DFT (PBE) run on La2I3 (space group R-3m) finished: atomic volume = 41 Å3/atom
r²SCAN+rVV10 run on RbNaCdSe2 (space group I-4m2) finished: atomic volume = 29 Å3/atom
r2SCAN meta-GGA run on TiK2F6 (space group Fm-3m) finished: atomic volume = 16 Å3/atom; vs measured: TiK2F6 (P-3m1): volume = 14.63 Å³/atom (diffraction)
DFT (PBE) run on RuCoFeSi (space group F-43m) finished: atomic volume = 12 Å3/atom
r2SCAN meta-GGA run on Re2B (space group I4/mcm) finished: atomic volume = 11 Å3/atom
r²SCAN+U run on Mn2F5 (space group Cmcm) finished: atomic volume = 15 Å3/atom
r2SCAN meta-GGA run on PdK2ICl4 (space group P21/c) finished: atomic volume = 30 Å3/atom
r2SCAN meta-GGA run on PdTi6Sb (space group Fm-3m) finished: atomic volume = 17 Å3/atom
r²SCAN+rVV10 run on BC8N (space group P3m1) finished: atomic volume = 9 Å3/atom
r2SCAN meta-GGA run on TiPdSi (space group Pnma) finished: atomic volume = 15 Å3/atom
r2SCAN meta-GGA run on K2CuF5 (space group Pnma) finished: atomic volume = 14 Å3/atom
r²SCAN+rVV10 run on VNbO4 (space group I41) finished: atomic volume = 11 Å3/atom
r2SCAN meta-GGA run on Mn4B (space group I4/mcm) finished: atomic volume = 12 Å3/atom
r²SCAN+U run on Rb2MnPdCl6 (space group P4/mmm) finished: atomic volume = 25 Å3/atom
r²SCAN+rVV10 run on MgTlCl3 (space group Pnma) finished: atomic volume = 24 Å3/atom
r²SCAN+U run on TcNiO3 (space group P-31c) finished: atomic volume = 10 Å3/atom
r²SCAN+rVV10 run on KTl2VO4 (space group P-1) finished: atomic volume = 19 Å3/atom
r2SCAN meta-GGA run on Ni4Zr3Sb4 (space group I-42m) finished: atomic volume = 20 Å3/atom
DFT (PBE) run on MnAg2TeO6 (space group R-3) finished: atomic volume = 12 Å3/atom
r²SCAN+rVV10 run on Mg8O9H2 (space group P-1) finished: atomic volume = 9 Å3/atom
r2SCAN meta-GGA run on Pt6Lu2B (space group Fm-3m) finished: atomic volume = 16 Å3/atom
DFT (PBE) run on RuLaLiH6 (space group F-43m) finished: atomic volume = 10 Å3/atom
r2SCAN meta-GGA run on Ni6Ge2Si (space group P-62m), no spin finished: atomic volume = 12 Å3/atom
DFT (PBE) run on AgMnCrTe4 (space group Imma) finished: atomic volume = 27 Å3/atom